1. LaTaO4 [P2/c], +0.5% uniaxial strain along [001]: DFT-r2SCAN (remark: without LO-TO splitting) highest optical phonon frequency at Γ 793 cm⁻¹; vs expt.: unstrained LaTaO4 (P21/c): highest zone-centre phonon = 832 cm⁻¹ (polycrystal, 97.5% dense, infrared reflectivity fit)
2. tetragonal Li$_{2}$CdSiSe$_{4}$ [I-4]: DFT-r2SCAN (remark: without LO-TO splitting) highest optical phonon frequency at Γ 411 cm⁻¹
3. rhombohedral IrCo$_{3}$GeSi$_{3}$ [R3], at 2.5 gigapascals: DFT-PBE (remark: without LO-TO splitting) highest optical phonon frequency at Γ 399 cm⁻¹
4. tetragonal LaIrP [I4$_{1}$md], biaxial ε$_{∥}$ = -1.5%, (110) plane: PET-OMAD-S (machine-learned potential) (remark: without LO-TO splitting) highest optical phonon frequency at Γ 361 cm⁻¹
5. orthorhombic Hg$_{3}$Se$_{2}$Te [Imm2]: DFT (LDA) (remark: without LO-TO splitting) highest optical phonon frequency at Γ 182 cm⁻¹
6. Ga6PAs2Sb3 [P3m1]: PET-OMat-S (machine-learned potential) (remark: without LO-TO splitting) highest optical phonon frequency at Γ 331 cm⁻¹
7. cubic perovskite YAlO3 [Pm-3m]: DFT-PBEsol (remark: without LO-TO splitting) highest optical phonon frequency at Γ 797 cm⁻¹
8. trigonal WSiC$_{2}$ [P3m1], biaxial ε$_{∥}$ = +0.75%, (0001) plane: DFT-PBE (remark: without LO-TO splitting) highest optical phonon frequency at Γ 748 cm⁻¹
9. CsCl-type ScAg: DFT-r2SCAN (remark: without LO-TO splitting) highest optical phonon frequency at Γ 166 cm⁻¹
10. Ni3ZnN [Pm-3m]: DFT-PBE (remark: without LO-TO splitting) highest optical phonon frequency at Γ 578 cm⁻¹
11. cubic HfIn$_{3}$N$_{4}$ [Pm-3m], fixed HfSc$_{3}$N$_{4}$ cell: MACE-MPA-0 (machine-learned potential) (remark: without LO-TO splitting) highest optical phonon frequency at Γ 523 cm⁻¹
12. rutile WO2 [P42/mnm]: DFT-r2SCAN (remark: without LO-TO splitting) highest optical phonon frequency at Γ 729 cm⁻¹
13. WS2, sheet, +2% biaxial strain in its plane: DFT-PBE (remark: without LO-TO splitting) highest optical phonon frequency at Γ 410 cm⁻¹
14. trigonal YLiOS [P3m1]: MACE-MPA-0 (machine-learned potential) (remark: without LO-TO splitting) highest optical phonon frequency at Γ 470 cm⁻¹
15. Cs4HfZrI12 [R-3m]: PET-OMat-S (machine-learned potential) (remark: without LO-TO splitting) highest optical phonon frequency at Γ 189 cm⁻¹
16. LiAl [Fd-3m], on the lattice of LiIn: optB86b-vdW (remark: without LO-TO splitting) highest optical phonon frequency at Γ 269 cm⁻¹
17. PbZnSe$_{2}$, two-dimensional (2D) nanosheet: DFT-PBE (remark: without LO-TO splitting) highest optical phonon frequency at Γ 236 cm⁻¹
18. Fe2PtPd [I4/mmm]: PET-OMat-S (machine-learned potential) (remark: without LO-TO splitting) highest optical phonon frequency at Γ 255 cm⁻¹
19. cubic BiTiO$_{3}$ [Pm-3m]: DFT-PBEsol (remark: without LO-TO splitting) highest optical phonon frequency at Γ 540 cm⁻¹
20. SiTi [Fm-3m]: DFT-PBEsol (remark: without LO-TO splitting) highest optical phonon frequency at Γ 412 cm⁻¹
21. PbSnSSe [P4/mmm], +2% uniaxial strain along [110], other dimensions held: PET-OMat-S (machine-learned potential) (remark: without LO-TO splitting) highest optical phonon frequency at Γ 94 cm⁻¹
22. rhombohedral LaYAl$_{2}$O$_{6}$ [R32]: DFT-PBEsol (remark: without LO-TO splitting) highest optical phonon frequency at Γ 755 cm⁻¹
23. MgAlSi [P4/nmm]: rev-vdW-DF2 (remark: without LO-TO splitting) highest optical phonon frequency at Γ 349 cm⁻¹
24. K2Se3 [Cmc21], -1% biaxial strain in the (010) plane: DFT (LDA) (remark: without LO-TO splitting) highest optical phonon frequency at Γ 235 cm⁻¹
25. Hg2Zn5S6Se [R3m]: Stillinger-Weber (force field) (remark: without LO-TO splitting) highest optical phonon frequency at Γ 458 cm⁻¹
26. hexagonal TaMo$_{2}$B$_{6}$ [P6/mmm]: PET-OMAD-S (machine-learned potential) (remark: without LO-TO splitting) highest optical phonon frequency at Γ 826 cm⁻¹
27. orthorhombic ordered TiSi$_{0.875}$Ge$_{0.125}$ [Fmmm]: PET-MAD-S 1.6 (machine-learned potential) (remark: without LO-TO splitting) highest optical phonon frequency at Γ 400 cm⁻¹
28. hexagonal MnVC$_{2}$ [P-6m2]: MACE-MPA-0 (machine-learned potential) (remark: without LO-TO splitting) highest optical phonon frequency at Γ 510 cm⁻¹
29. trigonal ordered Sn$_{0.2}$Si$_{0.8}$C [P3m1]: PET-OMAD-S (machine-learned potential) (remark: without LO-TO splitting) highest optical phonon frequency at Γ 898 cm⁻¹
30. Ge3N4 [I-43d]: DFT-PBEsol (remark: without LO-TO splitting) highest optical phonon frequency at Γ 834 cm⁻¹; vs expt.: Ge3N4 (Fd-3m): highest zone-centre phonon = 854 cm⁻¹ (polycrystal, Raman)
31. CuPt-ordered InGaP2 [R3m]: GFN1-xTB (tight binding) (remark: without LO-TO splitting) highest optical phonon frequency at Γ 344 cm⁻¹; vs expt.: InGaP2 (alloy, F-43m): highest zone-centre phonon = 372 cm⁻¹ (infrared transmission)
32. rhombohedral ordered Ge$_{0.5}$Si$_{2.5}$N$_{4}$ [R-3m], biaxial ε$_{∥}$ = +0.75%, (0001) plane: DFT-PBEsol (remark: without LO-TO splitting) highest optical phonon frequency at Γ 909 cm⁻¹